First-principles data

KMg4BiSb2 in R-3m; r2SCAN+rVV10; V/N: 30.6 Å^3/atom
Fe2PtGe in F-43m; r2SCAN meta-GGA; V/N: 13.4 Å^3/atom
barium copper oxide Ba4CuO5 in Cmcm, orthorhombic; r2SCAN meta-GGA; V/N: 19.4 Å^3/atom
GeV2O4 in Fd-3m; r2SCAN+U; V/N: 10.7 Å^3/atom
GdAl4 intermetallic in Imma, orthorhombic; r2SCAN meta-GGA; V/N: 19.0 Å^3/atom
Li2BaMg2Ge2 in R-3m; r2SCAN meta-GGA; V/N: 22.8 Å^3/atom [expt.: volume = 22.88 Å³/atom (298 K, diffraction)]
Ti2VMnOs4 intermetallic in P4/mmm, tetragonal; r2SCAN meta-GGA; V/N: 14.1 Å^3/atom
RhAuSn2 intermetallic in P-3m1, trigonal; r2SCAN meta-GGA; V/N: 20.6 Å^3/atom
FeLiNiO8V2 in P-1, triclinic; r2SCAN meta-GGA; V/N: 10.5 Å^3/atom
HfW7Os2 intermetallic in P4/mmm, tetragonal; r2SCAN meta-GGA; V/N: 16.0 Å^3/atom
MoTc2 intermetallic in P6_3/mmc, hexagonal; r2SCAN meta-GGA; V/N: 14.8 Å^3/atom
Ca3GeO in Pnma, orthorhombic; r2SCAN meta-GGA; V/N: 20.9 Å^3/atom [expt.: volume = 21.12 Å³/atom (diffraction)]
KAu3Ga2 intermetallic in P6/mmm, hexagonal; r2SCAN meta-GGA; V/N: 21.4 Å^3/atom
cobalt manganese fluoride CoMnF4 in Cmmm, orthorhombic; HSE06 hybrid DFT; V/N: 12.5 Å^3/atom
potassium tantalum chloride KTaCl6 in Pmmn, orthorhombic; r2SCAN+rVV10; V/N: 29.3 Å^3/atom
Hf2RuIr intermetallic in Fm-3m, cubic; r2SCAN meta-GGA; V/N: 17.2 Å^3/atom
PrPdSn intermetallic in Pnma, orthorhombic; r2SCAN meta-GGA; V/N: 23.9 Å^3/atom [expt.: volume = 23.26 Å³/atom (diffraction)]
Fe2LiO8P2 in Cm, monoclinic; r2SCAN+U; V/N: 10.4 Å^3/atom
tantalum tungsten osmium telluride Ta4WOsTe2 in P4mm, tetragonal; r2SCAN+rVV10; V/N: 19.6 Å^3/atom
CF6OS2 in P1, triclinic; r2SCAN+D3; V/N: 15.5 Å^3/atom
lithium niobium oxide Li3NbO4 in P2/c, monoclinic; r2SCAN meta-GGA; V/N: 9.3 Å^3/atom [expt.: Li3NbO4 (C2/m): volume = 9.39 Å³/atom (20 K, diffraction)]
rubidium copper fluoride RbCu2F7 in P4/nbm, tetragonal; r2SCAN meta-GGA; V/N: 13.5 Å^3/atom
CuI in P-3m1; r2SCAN+rVV10; V/N: 26.2 Å^3/atom [expt.: CuI (F-43m): volume = 27.74 Å³/atom (diffraction)]
Ba2CaUO6 in Fm-3m; r2SCAN meta-GGA; V/N: 16.5 Å^3/atom
rubidium thorium uranium oxide Rb2ThUO6 in P4/mmm, tetragonal; r2SCAN meta-GGA; V/N: 17.5 Å^3/atom
lutetium osmium iridium boride Lu2OsIr3B4 in C2, monoclinic; r2SCAN meta-GGA; V/N: 14.3 Å^3/atom
LiCoGe in P-3m1; r2SCAN meta-GGA; V/N: 12.0 Å^3/atom
O12Si3SnZr2 in I4_1/amd, tetragonal; r2SCAN meta-GGA; V/N: 10.8 Å^3/atom
Rh3Tl2Pb in P6/mmm; DFT (PBEsol); V/N: 20.4 Å^3/atom
strontium copper iron nitride Sr2CuFe2N3 in C2/c, monoclinic; DFT (PBE); V/N: 15.2 Å^3/atom
Ba2BrCl4Cs in I4/mcm, tetragonal; r2SCAN+rVV10; V/N: 33.7 Å^3/atom
Li4MgP2 in R3m; LAK; V/N: 15.1 Å^3/atom